DFT results

formula  space group  method  calculated band gap [eV]  measured
Ba8Bi4O17  Cm  evGW0  2.50  -
ThCo2Ni3  Cmmm  DFT (r2SCAN)  0.00  -
GaVO4  P2/c  DFT (r2SCAN)  1.80  -
YNiSn  Pnma  DFT (r2SCAN)  0.00  -
NaLa(CO3)2  Pmc21  hybrid DFT (HSE06)  6.69  -
orthorhombic CaTiO3  Pnma  hybrid DFT (HSE06)  3.95  band gap = 3.5 eV (orthorhombic perovskite)
Sc2PtSn  P21/m  r2SCAN+rVV10  0.00  -
Na2Sb2(C2O4)F6  C2/c  hybrid DFT (HSE06)  4.63  -
chalcopyrite-type LiPN2  -  hybrid DFT (HSE06)  5.14  -
nevskite (BiSe)  P-3m1  r2SCAN+rVV10  0.00  -
Ta2VO6  P42/mnm  hybrid DFT (HSE06)  1.62  -
Ca7Ge3N2  I4/mmm  hybrid DFT (HSE06)  0.00  -
Pd2S3  Pmmn  DD-RSH-CAM with spin-orbit coupling  1.48  -
scheelite HfGeO4  -  DFT (r2SCAN)  5.00  -
HfMoO4  Cmmm  r2SCAN0  2.52  -
CsYBeTe3  Cmcm  DD-r2SCANH with spin-orbit coupling  2.30  -
LiCa3OsO6  R-3c  DFT (r2SCAN)  1.47  -
SiAs4Se8  P-4  hybrid DFT (HSE06)  1.81  -
AlSiS  R-3m  hybrid DFT (HSE06)  1.49  -
CdCl2  R-3m  rev-vdW-DF2  3.31  band gap = 6.4 eV (single crystal, near-normal-incidence reflectance)
CsPOS2  Immm  hybrid DFT (HSE06)  4.12  -
ScIrO4  P21/c  hybrid DFT (HSE06)  1.20  -
CaSeO3  P21  hybrid DFT (HSE06)  5.53  -
LiCaAsO4  Cmcm  hybrid DFT (HSE06)  5.60  -
Na2CdSiO4  Pc  G0W0 with spin-orbit coupling  5.35  -
CeCu4Al2  I4/mmm  DFT (r2SCAN)  0.00  -
Sn3Se3S  P21/m  DFT (r2SCAN)  0.00  -
CaTiAs2  R-3m  DFT (r2SCAN)  0.00  -
CaF2  Fm-3m  hybrid DFT (HSE06)  9.45  band gap = 12.1 eV
SrZrN2  R-3m  hybrid DFT (HSE06)  1.17  -
chalcopyrite LiInTe2  -  GW (G0W0 from r2SCAN)  2.72  band gap = 1.5 eV (tetragonal, direct)
Ba3Y2O5F2  I4/mmm  hybrid DFT (HSE06)  5.22  -